First-principles data

KNi2S2 [I4/mmm], (101) surface, 7.3 Å film
functional: PET-OMat-S (machine-learned potential)
surface energy: 0.2 J/m2

(100) monoclinic Cu3Al4 surface [C2/m, monoclinic], 13.0 Å slab
functional: GGA-PBE
surface energy: 1.0 J/m2

sudovikovite (PtSe2), two-dimensional crystal, layer count 1
functional: r²SCAN
electron affinity: 4.4 eV

monoclinic PbSnO2 [P2_1/m, monoclinic], two-dimensional crystal, layer count 1
functional: GGA-PBE
computed band gap: 2.5 eV

monoclinic In3GaSe4 [Cm, monoclinic]
functional: PBEsol+D3(BJ)
remark: doubtful: it includes the strain energy of another functional's geometry
formation energy: -0.4 eV/atom

BiSbSe2Te, neutral vacant Se site (next to 2 Bi and 1 Sb) in a sheet, supercell of 20 atoms
functional: GGA-PBE
ionization potential: 5.0 eV

hexagonal MnB2 [P6/mmm, hexagonal], neutral vacant B site, supercell of 24 atoms
functional: r²SCAN
density of states within about 0.4 eV of the Fermi level: 0.249 states/eV per atom
net spin moment of the cell: 0.001 μB
largest spin moment on one atom: 2.668 μB

TaNbWSe6 [Cm]
functional: r2SCAN+D3(BJ)-ATM
remark: doubtful: the average over energy may be far from the value at the Fermi level itself, and can even change the other way
density of states within about 0.4 eV of the Fermi level: 0.332 states/eV per atom

Ir3Ni2 [C2/m], (100) surface, 7.5 Å film
functional: GGA-PBEsol
surface energy: 3.0 J/m2

(11-20) rhombohedral TaNbCN surface [R3m, rhombohedral], 4.7 Å slab
functional: GGA-PBE
density of states within about 0.2 eV of the Fermi level: 0.604 states/eV per atom

tetragonal In4P3Sb [I-42m, tetragonal], neutral P-on-Sb antisite defect, 32-atom cell, chemical potentials of the pure elements
functional: PBE+D3(BJ)
remark: doubtful: it includes the strain energy of another functional's geometry
formation energy: -0.5 eV

(11-20) rhombohedral CdHgSeTe surface [R3m, rhombohedral], 4.5 Å slab
functional: HSEsol
ionization potential: 5.9 eV

cubic SrCa3Pb12 [Im-3m, cubic]
functional: PET-OMAD-S (machine-learned potential)
bulk modulus: 39 GPa

Ru [Fm-3m], (001) surface, 13.2 Å film
functional: GGA-PBEsol
surface energy: 3.4 J/m2

(001) MnP-type PdGe surface, 12.4 Å slab
functional: GGA-PBEsol
mean distance to the nearest neighbour: 2.485 Å
distance between the film's outermost nuclei: 11.26 Å
shortest distance between two atoms: 2.471 Å

trigonal Cd2ZnO3 [P-3m1, trigonal]
functional: MACE-MPA-0 (machine-learned potential)
volume: 12 Å³/atom

orthorhombic Mg4ZnO5 [Immm, orthorhombic]
functional: GGA-PBEsol
static dielectric constant: 12

Al2O3 [R3m], (11-20) surface, 7.5 Å film
functional: r²SCAN
electron affinity: 3.0 eV
expt.: Al2O3 (phase not stated): electron affinity 1.92 eV

TaC, (001)-oriented film, thickness ≈ 11 Å, Zr substituted for the outermost Ta
functional: GGA-PBE
work function: 2.8 eV

RbAuS, (100)-oriented film, thickness ≈ 10 Å, Tl substituted for the outermost Au
functional: HSE
computed smallest direct gap: 1.067 eV

orthorhombic LuLaTe6 [Amm2, orthorhombic], two-dimensional crystal, 2 monolayers
functional: PBE+D3(BJ)
mean distance to the nearest neighbour: 3.110 Å
height between the outermost atoms: 21.98 Å
mean spacing of the layers: 12.78 Å

CoNi3Si8 [Pmmm]
functional: GGA-PBEsol
formation energy: -0.5 eV/atom

Al2AsSb [P3m1], (11-20) surface, 12.5 Å film
functional: PET-MAD-S 1.6 (machine-learned potential)
surface energy: 0.6 J/m2

monoclinic AlGaAs2 [Cm, monoclinic]
functional: WC
volume: 23 Å³/atom

tetragonal Sr2TiVO6 [P4/mmm, tetragonal]
functional: revTPSS
remark: doubtful: the smearing may have much effect on the result
magnetic moment: 0.1 μB/atom

cubic Rb2KScH6 [Fm-3m, cubic]
functional: PET-MAD-S 1.6 (machine-learned potential)
lowest optical phonon at the zone centre (negative if imaginary): 69.44 cm⁻¹

rhombohedral GeSb2S2Te2 [R3m, rhombohedral], two-dimensional crystal, 2 monolayers
functional: DFT-LDA
remark: doubtful
ionization potential: 3.5 eV

MgO, (110)-oriented film, ~7 Å thick
functional: GGA-PBEsol
ionization potential: 4.6 eV

trigonal CaMg2Bi2 [P-3m1, trigonal]
functional: GGA-PBE
volume: 31 Å³/atom
expt.: volume 29.57 Å³/atom (173 K, diffraction)

LaRhSb [P-62m]
functional: MACE-MPA-0 (machine-learned potential)
elastic constant C44: 34.74 GPa
highest zone-centre vibration of the computed cell: 159.8 cm⁻¹
Poisson's ratio (Hill average): 0.353
longitudinal speed of sound in a polycrystal: 3.877 km/s
transverse speed of sound in a polycrystal: 1.850 km/s
elastic Debye temperature: 216.9 K
expt.: LaRhSb (orthorhombic TiNiSi-type, Pnma): Debye temperature 252 K (calorimetric, heat capacity)

rutile SnO2 [P42/mnm], neutral Sn vacancy, 24-atom cell, O-rich
functional: SevenNet-0 (machine-learned potential)
formation energy: 6.6 eV

monoclinic SnGeSi2O8 [C2, monoclinic], neutral vacant O site (site 3 of 4), supercell of 24 atoms
functional: r2SCAN+D3(BJ)
computed widest gap near the Fermi level: 3.970 eV
computed gap between filled and empty levels: 3.970 eV